Simulation summary

monoclinic Ti2HfBa3O9 [Cm]
functional: DFT-HSE06
theoretical energy band gap: 3.73 eV

alpha-cristobalite SiO2
functional: r2SCAN+rVV10
theoretical energy band gap: 6.35 eV
measured: SiO2 (amorphous): band gap = 8.8 eV (photoconductivity threshold taken as the gap)

TlScO2 [R-3m]
functional: DFT-r2SCAN
theoretical energy band gap: 1.09 eV

rhombohedral NbNaF6 [R-3]
functional: DD-r2SCANH with spin-orbit coupling
theoretical energy band gap: 11.99 eV

orthorhombic CoGdGe [Pnma]
functional: DFT-r2SCAN
theoretical energy band gap: 0.00 eV

monoclinic Cu11K2S7 [C2]
functional: DFT-r2SCAN
theoretical energy band gap: 0.00 eV

cubic Ir6Gd2B [Fm-3m]
functional: DFT-r2SCAN
theoretical energy band gap: 0.00 eV

inverse perovskite SrLiH3
functional: DD-r2SCANH with spin-orbit coupling
theoretical energy band gap: 3.74 eV

O3-NaScO2 [R-3m]
functional: DFT-r2SCAN
theoretical energy band gap: 4.59 eV

rhombohedral ThAcN2 [R-3m]
functional: DFT-PBE
theoretical energy band gap: 0.00 eV

Ca3SbN [Pm-3m]
functional: DFT-HSE06
theoretical energy band gap: 1.09 eV

LaZrSb [P4/nmm]
functional: DFT-PBE
theoretical energy band gap: 0.00 eV

monoclinic Ca2O2Cl2 [C2/m]
functional: r2SCAN+rVV10
theoretical energy band gap: 4.14 eV

tetragonal Bi2YO4Cl [P4/mmm]
functional: DFT-HSE06
theoretical energy band gap: 2.39 eV
measured: band gap = 2.5 eV (powder, diffuse reflectance)

orthorhombic AlK5O4 [I222]
functional: DFT-HSE06
theoretical energy band gap: 3.19 eV

tetragonal Hg2Cs3F7 [I4/mmm]
functional: an optimally tuned hybrid with spin-orbit coupling
theoretical energy band gap: 5.13 eV

monoclinic HfSiS4 [C2/m]
functional: DFT-HSE06
theoretical energy band gap: 2.15 eV

monoclinic HfK2Cl6 [P2_1/c]
functional: DFT-HSE06
theoretical energy band gap: 5.59 eV

MgSb2O6 [P42/mnm], start: r²SCAN
functional: GW (G₀W₀@r2SCAN)
theoretical energy band gap: 3.95 eV
measured: band gap = 4.05 eV (powder, UV-vis diffuse reflectance)

tetragonal CuThAsO [P4/nmm]
functional: DFT-HSE06
theoretical energy band gap: 0.00 eV

NbO2I [Pnma]
functional: r2SCAN+rVV10
theoretical energy band gap: 1.10 eV

cubic Sc2Ni2O7 [Fd-3m]
functional: DFT-r2SCAN
theoretical energy band gap: 1.01 eV

TiSi2N4 [P63/mmc], no spin
functional: r2SCAN+rVV10
theoretical energy band gap: 1.62 eV

monoclinic NbOCl2 [C2/m]
functional: r2SCAN+rVV10
theoretical energy band gap: 0.91 eV

monoclinic InPS4 [C2/m]
functional: DFT-HSE06
theoretical energy band gap: 2.32 eV
measured: InPS4 (I-4): band gap = 3.44 eV

orthorhombic Ga2Co2Bi2O9 [Pbam]
functional: r2SCAN+U
theoretical energy band gap: 2.07 eV

trigonal Na2B3N3S [P321]
functional: DFT-HSE06
theoretical energy band gap: 3.17 eV

cubic ZrN
functional: r2SCAN+rVV10
theoretical energy band gap: 0.00 eV
measured: band gap = 0 eV (NaCl type, a metal, no gap)

monoclinic ScK3Br6 [C2]
functional: DFT-HSE06
theoretical energy band gap: 4.87 eV

tetragonal TiBaN2 [P4/nmm]
functional: DFT-r2SCAN
theoretical energy band gap: 1.00 eV

orthorhombic BeZn2S3 [Imm2]
functional: DFT-HSE06
theoretical energy band gap: 4.11 eV

hexagonal Ta3CsSe6 [P-62m]
functional: DFT-PBE
theoretical energy band gap: 0.00 eV